Compound; Symmetry; Case; observed; Theory; Result
ordered In0.2Ga0.8N; R3m, #160; +3% (0001) biaxial strain; -; GFN1-xTB (tight binding); "ΔE vs. the undeformed cell 13.74 meV atom⁻¹; mean biaxial stress (tension positive) 5.105 GPa"
BAl3N4; Pm; -; -; PBE; "volumetric mass density 3.250 g/cm3; mean NN distance 1.741 angstrom; lattice constant a 4.808 angstrom; b lattice parameter 3.007 angstrom; c 5.223 angstrom; angle β between the conventional lattice vectors a and c 90.38 degrees"
Ga2AlP3; P63mc, #186; -; -; HSE06@PBE; calculated direct gap Eg,dir 2.430 eV
magnesia; Fm-3m, #225; -; shear modulus 128 GPa (recommended reference value G0, fully dense), Young's modulus 294.7 GPa (ceramic, 298 K, density 3.506 g/cm3), C11 297.1 GPa (single crystal, 298 K, adiabatic), C12 95 GPa (periclase, single crystal), C44 155 GPa (rocksalt (cubic periclase), single crystal, 300 K, Brillouin light scattering), Poisson's ratio 0.184 (rock salt, 293 K, Hill average of single-crystal constants, resonance); rigid-ion Morse (force field); "G_Hill 101.0 GPa; Young's modulus (Voigt–Reuss–Hill average) 252.6 GPa; elastic stiffness coefficient c11 295.4 GPa; elastic stiffness coefficient c12 105.2 GPa; elastic stiffness coefficient c44 105.1 GPa; Hill-averaged Poisson ratio 0.250"
silver antimony disulfide; Pmmm, #47; +1.6% (001) biaxial strain; -; PBEsol; "near-Fermi-level density of states (DOS, window half-width ≈ 0.2 eV) 0.539 states/eV per atom; Fermi velocity averaged over the Fermi surface 5.245 10⁵ m/s; ΔE vs. the undeformed cell 2.136 meV atom⁻¹; mean biaxial stress (tension positive) 0.909 GPa"
Ru5Ni3; Im-3m, #229; -; -; PBEsol; total magnetic moment per atom 0.1 μB/atom
K2PtC2; P-3m1; -; -; optB88-vdW; cell volume per atom 24 A^3/atom
PbS2O5; P21/c, #14; +2% (001) biaxial strain; -; PBEsol; "lattice constant a 4.564 angstrom; b lattice parameter 9.446 angstrom; c 11.98 angstrom; volumetric mass density 4.779 g/cm3; mean NN distance 1.652 angstrom; d_min(Pb–first shell) 2.478 angstrom"
HfTa2MoC4; R3m; +3% uniaxial strain along [1-100], other dimensions held; -; PBEsol; "near-Fermi-level density of states (DOS, window half-width ≈ 0.2 eV) 0.333 states/eV per atom; ΔE vs. the undeformed cell 17.29 meV atom⁻¹; uniaxial stress (tension positive) 16.33 GPa"
CdZn2O3; I-4m2, #119; +1.5% (001) biaxial strain; -; PET-MAD-S 1.6+D3(BJ) (machine-learned potential); min. optical phonon freq. at Γ (imag. as negative) 81.14 1/cm
Ga2AlBN4; Cm, #8; -; -; r2SCAN; mh* (harmonic average over directions) 0.719 m₀
W3S4Se2; -; sheet, +4.5% biaxial strain in its plane; -; Stillinger-Weber (force field); "ΔE vs. the undeformed cell 51.14 meV atom⁻¹; mean normal membrane stress (tension positive) 5.627 N/m"
cobalt dichloride; -; isolated sheet; -; PBE; electron affinity 5.9 eV
Hf5CN4; R-3m, #166; +3% biaxial strain in (0001), no Poisson relaxation; -; PBE; "mean NN distance 2.310 angstrom; d_min(Hf–first shell) 2.302 angstrom; largest Hf–ligand distance in the first coordination shell 2.376 angstrom"
MoMnB2; I41md, #109; -; -; PBE; "lattice constant a 3.050 angstrom; c 16.28 angstrom; volumetric mass density 7.565 g/cm3; mean NN distance 2.036 angstrom"
Ta2O5; I4/mmm; -; Ta2O5 (Pmmm): volume 12.73 Å³/atom (diffraction); MACE-MPA-0+D3(BJ) (machine-learned potential); cell volume per atom 19 A^3/atom